When GeBi2Sb2Te7 [P-3m1] is calculated with DFT-LDA (remark: without LO-TO splitting), the highest zone-center phonon frequency is 168 cm⁻¹. When Ag7Al [P-1] is calculated with EAM (force field) (remark: without LO-TO splitting), the highest zone-center phonon frequency is 225 cm⁻¹. We ran r2SCAN+rVV10 on C10H24N2NiO6 [C2] (at 2 GPa) (remark: doubtful: two programs disagree under rVV10) and found that its change in volume is -11.27 %. When Fe2AgS4 [Fd-3m] is calculated with GGA-PBEsol (remark: not the ground state), the volume is 16.1 Å³ per atom. We ran r2SCAN+D3(BJ) on MgBi$_2$Te$_4$ [R$\bar{3}$m, No. 166] and found that its formation energy is -0.47 eV per atom. We ran r2SCAN meta-GGA on In5AlN3As3 [P3m1] and found that its density is 5.845 g/cm³, its mean distance to the nearest neighbour is 2.249 Å, its lattice constant a is 3.858 Å, its lattice constant c is 19.12 Å and its mean distance from the As site to its 4 nearest neighbours is 2.529 Å. When Ag$_7$Ge [Fm$\bar{3}$m, No. 225] (+0.5% equibiaxial strain in (001)) is calculated with r2SCAN meta-GGA, the density of states within about 0.2 eV of the Fermi level is 0.263 states/eV per atom, the energy relative to the unstrained cell is 0.181 meV/atom and the mean in-plane stress, positive in tension is 0.377 GPa. When molybdenum mononitride [P6$_3$/mmc, No. 194] is calculated with GGA-PBEsol, the volume is 9.8 Å³ per atom. Measurements on MoN (P63mc) find a volume of 10.01 Å³/atom (diffraction). We ran GGA-PBEsol on Cu$_2$FeAlO$_4$ [P$\bar{3}$m1, No. 164] (+3% equibiaxial strain in (10$\bar{1}$0)) and found that its lattice constant c is 11.72 Å, its density is 5.611 g/cm³, its mean distance to the nearest neighbour is 1.891 Å, its shortest distance from Fe to its first shell of neighbours is 1.928 Å, its longest distance from Fe to its first shell of neighbours is 1.946 Å and its strain normal to the (10-10) plane is -2.618 %. We ran HSE06 hybrid DFT on CoAl$_6$Ge$_2$ [P$\bar{6}$2m, No. 189] (ordered P$\bar{6}$2m structure with 50% unlike-atom pairs) and found that its density of states within about 0.4 eV of the Fermi level is 0.170 states/eV per atom. We ran rVV10 on CO2 [Pnma] (at 1 GPa) and found that its volume is 13.0 Å³ per atom. Experiment gives CO2 (Pa-3) at ambient pressure a volume of 14.82 Å³/atom (150 K, diffraction). When Ir5Ni [Cmmm] is calculated with OFR2, the density of states within about 0.2 eV of the Fermi level is 1.272 states/eV per atom. When InFeIr$_2$ [Fm$\bar{3}$m, No. 225] is calculated with GGA-PBEsol, the bulk modulus is 226 GPa. When FeMnPtPd$_2$Ni$_3$ [Pm, No. 6] (at 4.5 GPa) is calculated with GGA-PBEsol, the net magnetic moment is 1.16 μB per atom. When LaCrCl$_2$F$_4$ [I4/mmm, No. 139] (+2% equibiaxial strain in (001)) is calculated with HSE06 hybrid DFT, the net magnetic moment is 0.38 μB per atom. We ran r2SCAN+rVV10 on Ta$_3$MoSe$_8$ [Imm2, No. 44] (uniaxial strain ∥ [100]: +1%) and found that its density of states within about 0.4 eV of the Fermi level is 0.559 states/eV per atom. We ran mBJ on MgCdZnHgTe4 [Pmm2] (-1% uniaxial strain along [010]) and found that its hole mass (harmonic mean over directions) is 0.350 m_e. When In$_2$Ge$_5$ [R$\bar{3}$m, No. 166] is calculated with PET-OMat-S (machine-learned potential), the volume is 22.4 Å³ per atom. We ran MACE-MPA-0 (machine-learned potential) on Mn$_3$P [Cmcm, No. 63] (uniaxial strain ∥ [010]: -1.6%) and found that its energy relative to the unstrained cell is 2.164 meV/atom and its uniaxial stress, positive in tension is -3.755 GPa. When NaErO$_2$ [I4$_1$/amd, No. 141] is calculated with HSE06 hybrid DFT, the largest spin moment on one atom is 2.959 μB. When BiTlSeTe [P$\bar{6}$m2, No. 187] is calculated with r2SCAN meta-GGA (remark: doubtful), the mean electron effective mass is 0.19 electron masses. We ran MACE-MPA-0 (machine-learned potential) on Sc$_2$CoIn$_8$ [P4/mmm, No. 123] and found that its elastic constant C44 is 26.83 GPa, its Poisson's ratio (Hill average) is 0.310, its longitudinal speed of sound in a polycrystal is 3.769 km/s, its transverse speed of sound in a polycrystal is 1.978 km/s and its elastic Debye temperature is 234.1 K. When MgAlBr$_6$ [Fm$\bar{3}$m, No. 225] is calculated with rSCAN, the density of states within about 0.2 eV of the Fermi level is 0.733 states/eV per atom. We ran HSE06 hybrid DFT on CsRbH2Cl4 [I422] (at 0.5 GPa) and found that its lattice constant a is 7.227 Å, its lattice constant c is 8.650 Å, its density is 2.663 g/cm³, its mean distance to the nearest neighbour is 2.035 Å, its shortest distance from Cl to its first shell of neighbours is 1.548 Å and its longest distance from Cl to its first shell of neighbours is 1.548 Å. We ran SevenNet-0 (machine-learned potential) on Ca$_2$Au$_2$Ga$_3$Al [Cm, No. 8] and found that its shear modulus (Hill average) is 15.09 GPa, its Young's modulus (Hill average) is 41.95 GPa, its Poisson's ratio (Hill average) is 0.390, its longitudinal speed of sound in a polycrystal is 3.402 km/s, its transverse speed of sound in a polycrystal is 1.444 km/s and its elastic Debye temperature is 178.0 K. When HfCdMg2 [P4/mmm] (on the lattice of TiCdMg2) is calculated with PET-MAD-S 1.6 (machine-learned potential), the elastic constant C44 is 61.93 GPa and the Poisson's ratio (Hill average) is 0.324. We ran PBEsol+U on Ca$_2$Ti$_2$O$_5$ [P4/mmm, No. 123] (keeping the Sr$_2$Ti$_2$O$_5$ lattice) and found that its calculated band gap is 0.00 eV. When Zr$_5$Ta [P$\bar{6}$2m, No. 189] is calculated with HSE06 hybrid DFT (remark: doubtful: it includes the strain energy of another functional's geometry), the formation energy is 0.10 eV per atom. We ran SCAN on C12H12S4 [P21/c] (at 6 GPa) and found that its hole mass (harmonic mean over directions) is 0.580 m_e. When double perovskite Ba$_2$YSbO$_6$ [Fm$\bar{3}$m, No. 225] (+4.5% [110]/[001] shear strain) is calculated with r2SCAN meta-GGA, the energy relative to the unstrained cell is 7.262 meV/atom and the shear stress is 3.450 GPa. When Ag$_2$SnGeTe$_4$ [Fmm2, No. 42] is calculated with r2SCAN meta-GGA, the density of states within about 0.2 eV of the Fermi level is 0.056 states/eV per atom. When Mg$_4$RhAu [Cmmm, No. 65] is calculated with GGA-PBEsol, the volume is 17.6 Å³ per atom.